Hf$_{2}$BiLiO$_{6}$ (space group P4/mmm)
functional: DFT (PBE)
remark: without LO-TO splitting
ω$_{max}$(Γ): 773 cm⁻¹

MnLiAgS$_{2}$ (space group I$\bar{4}$m2), cell parameters taken from AgLiZnS$_{2}$
functional: DFT (PBEsol)
mean nearest-neighbour distance: 2.497 angstrom
mean bond length between the Mn site and its 8 nearest neighbours: 2.492 angstrom

As$_{4}$P$_{3}$Cl$_{3}$ (space group Pc), under biaxial strain of +2.25% in the (001) plane
functional: PBE+D3(BJ)
unit-cell parameter a: 3.764 angstrom
b-axis length: 10.19 angstrom
lattice parameter c: 13.16 angstrom
mass density: 3.372 g cm⁻³
mean nearest-neighbour distance: 2.307 angstrom
shortest Cl nearest-neighbour distance: 2.249 angstrom

SnHgCu$_{2}$Se$_{4}$ (space group I$\bar{4}$), under biaxial strain of -1% in the (001) plane
functional: DFT (PBE)
unit-cell parameter a: 5.822 angstrom
lattice parameter c: 12.01 angstrom
mass density: 6.220 g cm⁻³
mean nearest-neighbour distance: 2.491 angstrom
shortest Cu nearest-neighbour distance: 2.428 angstrom
longest Cu–X distance (X = first-shell neighbor): 2.444 angstrom
experiment: unstrained SnHgCu2Se4 (tetragonal, I-42m): density = 6.514 g/cm³ (calculated from lattice parameters, X-ray)

SiGe (space group P3m1), uniaxially strained by -0.75% along [0001]
functional: GFN1-xTB (tight binding)
theoretical smallest direct gap: 0.792 eV

tin(II) selenide (space group P6$_{3}$/mmc)
functional: r2SCAN+rVV10
bulk modulus B$_{0}$: 52 GPa
experiment: SnSe (alpha-SnSe, GeS type, orthorhombic Pnma): bulk modulus = 31.1 GPa (synchrotron powder XRD in DAC)

CoFe (space group Cmm2), +4.5% biaxial strain in the (010) plane
functional: r2SCAN meta-GGA
magnetic moment per atom: 2.31 Bohr magnetons per atom
experiment: unstrained Fe0.5Co0.5 (Pm-3m): saturation moment per atom = 2.42 μB (magnetization)

zinc-blende titanium mononitride
functional: SCAN
near-Fermi-level density of states (DOS, window half-width ≈ 0.2 eV): 0.373 states/eV per atom
⟨v$_{F}$⟩: 5.709 10⁵ m/s
energy relative to the rock-salt phase: 298.5 meV per atom

niobium disulphide (space group I4$_{1}$/a)
functional: DFT (PBE)
remark: doubtful: it includes the strain energy of another functional's geometry
ΔH$_{f}$: -0.87 eV per atom
experiment: NbS2 (phase not stated): formation enthalpy = -356 kJ/mol (298.15 K)

barium sulphide (space group P6$_{3}$/mmc), uniaxially strained by +0.8% along [1$\bar{1}$00]
functional: DFT (PBE)
E(ε) − E(0): 0.320 meV per atom
applied uniaxial stress (σ > 0 for tension): 0.384 GPa

CoV$_{2}$YH$_{6}$ (space group Amm2)
functional: DFT (PBE)
remark: doubtful: it includes the strain energy of another functional's geometry
ΔH$_{f}$: -0.12 eV per atom

Li2NbAsO6 (space group R-3), on the lattice of Li2NbSbO6
functional: HSE06@PBE
theoretical smallest direct gap: 3.701 eV

ZrSe2 (space group P-3m1), -1.5% uniaxial strain along [11-20]
functional: PBE+D3(BJ)
lowest zone-centre optic mode frequency (negative when imaginary): 101.1 cm⁻¹

CuCrO2 (space group C2/m), +1% biaxial strain in the (001) plane
functional: PBEsol+U
largest on-site spin moment: 2.769 μ_B
experiment: CuCrO2 (R-3m): ordered moment = 2.8 μB (for Cr, give or take 0.2, the largest moment of an elliptical helix, at 5 K, by neutron diffraction, on a single crystal)

BiNaRb$_{2}$F$_{6}$ (space group P4/mmm)
functional: HSE06@PBE
theoretical band-gap energy: 4.48 eV

RbVCl3 (space group P63/mmc), +0.75% biaxial strain in the (0001) plane
functional: DFT (PBEsol)
theoretical band-gap energy: 0.25 eV

NaLaZr2O6 (space group I-42m)
functional: MACE-MPA-0+D3(BJ) (machine-learned potential)
remark: without LO-TO splitting
ω$_{max}$(Γ): 774 cm⁻¹

Hf$_{3}$Si$_{3}$N$_{8}$ (space group R3), uniaxially strained by +2.25% along [0001]
functional: PET-MAD-S 1.6+D3(BJ) (machine-learned potential)
E(ε) − E(0): 6.111 meV per atom
applied uniaxial stress (σ > 0 for tension): 7.555 GPa

Sr$_{2}$K$_{5}$P$_{3}$ (space group Fmmm)
functional: MACE-MPA-0 (machine-learned potential)
C$_{44}$: 12.18 GPa
Voigt-Reuss-Hill Poisson ratio ν$_{VRH}$: 0.246
longitudinal wave velocity of the polycrystalline aggregate: 4.059 km s⁻¹
polycrystalline transverse sound velocity: 2.356 km s⁻¹
Θ$_{D}$ (elastic): 242.7 K

AlGa$_{3}$In$_{2}$N$_{6}$ (space group Pm), +1.5% (001) biaxial strain, out-of-plane dimension fixed
functional: DFT (PBE)
mean nearest-neighbour distance: 1.993 angstrom
shortest In nearest-neighbour distance: 2.123 angstrom
longest In–X distance (X = first-shell neighbor): 2.204 angstrom

w-boron nitride, under biaxial strain of -0.8% in the (11$\bar{2}$0) plane
functional: DFT (PBEsol)
lowest zone-centre optic mode frequency (negative when imaginary): 468.4 cm⁻¹
average high-frequency dielectric constant: 4.629
long-wavelength index of refraction (isotropic average): 2.151
experiment: unstrained BN (F-43m): electronic permittivity = 4.5; unstrained BN (phase not stated): refractive index = 2.07 (at 1.22e+06 nm, millimetre-wave)

ZnMnCl$_{2}$Br$_{2}$ (space group C2/m)
functional: rVV10
isotropic shear modulus μ (Hill approximation): 10.70 GPa
Hill Young's modulus E$_{H}$: 28.06 GPa
largest on-site spin moment: 4.319 μ_B

Sn5CdO6 (space group Pmm2), -0.5% biaxial strain in the (001) plane
functional: PBE+D3(BJ)
E(ε) − E(0): 0.493 meV per atom
avg. in-plane stress (+ = tension): -0.772 GPa

PbSn$_{3}$Se$_{2}$Te$_{2}$ (space group I4/mmm), under biaxial strain of -3% in the (001) plane
functional: DFT-LDA
average volume per atom: 26.7 A^3/atom